DFT results

We ran r²SCAN on an atomically thin sheet of Bi3AsSe6 (+4.8% uniaxial strain along a shortest lattice vector, other dimensions held) and found that its calculated band gap is 0.69 eV.

We ran LDA on tetragonal PbZrO2Se (space group P4/mmm) (on the lattice of BaZrO2Se) and found that its calculated band gap is 0.94 eV.

When orthorhombic NbNF (space group Pmn21) is calculated with TPSS, the calculated band gap is 0.00 eV.

We ran revPBE on tetragonal NbAg (space group P4/nmm) and found that its calculated band gap is 0.00 eV.

When diamond-cubic germanium (at 1.5 GPa) is calculated with PBEsol0, the calculated band gap is 1.47 eV.

We ran TPSS on rhombohedral In2Ga2AlSb5 (space group R3m) and found that its calculated band gap is 0.00 eV.

We ran GGA-PBEsol on cubic Mg4TiSnO8 (space group F-43m) (+3% shear strain between [110] and [001]) and found that its calculated band gap is 2.85 eV.

We ran GW (G0W0@LDA) on HfSnO4 (space group P-4m2) and found that its calculated band gap is 3.11 eV.

When orthorhombic VSnS4 (space group Cmmm) (at 6 GPa) is calculated with GGA-PBE, the calculated band gap is 0.00 eV.

We ran GGA-PBEsol on hexagonal Laves phase ScRu2 (+0.75% biaxial strain in the (10-10) plane) and found that its calculated band gap is 0.00 eV. As measured, unstrained ScRu2 (C14, P63/mmc) has a band gap of 0 eV (a metal, no gap).

We ran rVV10 on orthorhombic SnCdSSe (space group Pmc21) (on the lattice of SnGeSSe) and found that its calculated band gap is 0.00 eV.

We ran SCAN on orthorhombic HfSnSe4 (space group Imma) (on the lattice of HfSnS4) and found that its calculated band gap is 0.00 eV.

We ran BLYP on tetragonal BaSrMoWO8 (space group I-4) (on the lattice of BaCaMoWO8) and found that its calculated band gap is 3.79 eV.

When alpha-aluminium oxide (-3.6% biaxial strain in the (0001) plane) is calculated with HSE06@PBE, the calculated band gap is 8.35 eV. When unstrained Al2O3 (R-3c) is measured, the band gap is 9.0 eV.

We ran r²SCAN+D3(BJ) on In6AlP7 (space group I-4m2) and found that its calculated band gap is 1.53 eV.

When monoclinic Na6GeWO8 (space group P2) is calculated with HSE, the calculated band gap is 4.61 eV.